Formula, Symmetry, Functional, Remark, Volume [Å³/atom], experiment
Ba4Zn2PNAs2, Pm, r2SCAN, -, 28.9, -
orthorhombic MgCu2SiS2Se2, #42, PET-OMat-S (machine-learned potential), -, 20.6, -
cubic Pd4MgAl3, #229, r2SCAN, -, 14.5, -
trigonal LaZrSbO6, #149, HSE06, -, 14.4, -
hexagonal HfO, #189, SOGGA11, -, 12.4, -
orthorhombic NiSiSe, #29, r2SCAN, -, 15.4, -
NbW2, P-3m1, r2SCAN, -, 16.5, -
Ag3AsSe4, Pmn21, PBEsol, -, 24.2, -
trigonal SrRhO6At, #149, SCAN+rVV10, -, 14.7, -
orthorhombic TbSeO3Cl, #62, r2SCAN, -, 18.9, -
monoclinic Al2Ga2Se3S2, #8, r2SCAN, -, 20.1, -
rhombohedral Lu2O3, #167, HSE06, -, 13.7, Lu2O3 (I213): volume = 14.02 Å³/atom (diffraction)
RaAs2O6, P-31m, HSE06, -, 13.9, -
monoclinic Li8SrCaBi4, #10, PBEsol, -, 23.4, -
PtPd3Ni4, I4/mmm, r2SCAN, -, 13.0, -
Ca3Ir2Ge4, C2/m, r2SCAN, -, 20.7, -
Ba12Al2Zn, I4/m, PET-OMAD-S (machine-learned potential), -, 47.6, -
tetragonal Li4Ti4Pt4AlGa3, #107, PBEsol, -, 14.7, -
BaPdMnGa, Cm, PBEsol, -, 23.5, -
bismuthinite (Bi2S3), Pnma, PET-OMAD-S+D3(BJ) (machine-learned potential), -, 22.9, volume = 25.36 Å³/atom (diffraction)
monoclinic Nb2Mo2S7Se, #8, r2SCAN+D3(BJ), -, 19.0, -
monoclinic K5RbAu2Br4, #5, PBEsol, -, 36.3, -
monoclinic MoVPtWSe8, #3, r2SCAN+rVV10, -, 21.4, -
orthorhombic Pd2Cu3Ga8, #65, PBEsol, -, 15.6, -
monoclinic Hg2Zn3S4Te, #8, PET-OMAD-S (machine-learned potential), -, 23.3, -
triclinic Ni3Fe2Pt, #1, PBEsol, -, 11.6, -
LaPbO2Cl, P21/m, SevenNet-0+D3(BJ) (machine-learned potential), -, 22.1, -
orthorhombic Hf2PtSi3, #69, r2SCAN, -, 16.6, -
V2Fe3NiZn6, I4mm, r2SCAN, doubtful, 12.9, -
monoclinic PtPdSe4, #12, rev-vdW-DF2, -, 22.4, -
orthorhombic Cu2ZnGeTe2Se2, #42, PBEsol, -, 24.0, -
HfZr4SSe9, Cm, PET-MAD-S 1.6+D3(BJ) (machine-learned potential), -, 25.1, -